LDA predicts that Ba$_3$CdO$_4$ (Cmmm, No. 65) has a lowest optical phonon frequency at Γ (imaginary shown as negative) of -127.5 cm^-1, an average high-frequency dielectric constant of 4.794 and an isotropically averaged refractive index n(λ → ∞) of 2.189.

r2SCAN predicts that CrPd2Cu (Fmmm) has a net magnetic moment μ of 0.00 μB per atom.

PBEsol predicts that MgHg$_4$S$_5$ (P6$_3$mc, No. 186) has a configurational energy relative to the ordered P3m1 structure containing 20% unlike pairs of 0.503 meV atom⁻¹.

RS-DDH gives YInOSe$_2$ (P4/nmm, No. 129) a calculated minimum direct band gap of 1.487 eV.

LDA gives Ba2BiSbO6 (R-3) a volume per atom of 15.4 Å³/atom. Experimentally, Ba2BiSbO6 (R-3) has a volume of 15.66 Å³/atom (diffraction).

PET-OMat-S (machine-learned potential) gives Cd$_2$SeTe (R3m, No. 160) (fixed Hg$_2$SeTe cell) a bulk modulus of 34 GPa.

GW (G0W0@PBEsol) predicts that C$_{10}$H$_{16}$N$_2$O$_2$ (P$\bar{1}$, No. 2) (pressure: 0.5 GPa) has a calculated minimum direct band gap of 5.254 eV.

PBEsol predicts that Mn$_{16}$GaGe (C2/m, No. 12) (remark: without LO-TO splitting) has a highest phonon wavenumber at q = 0 (without LO–TO splitting) of 324 cm^-1.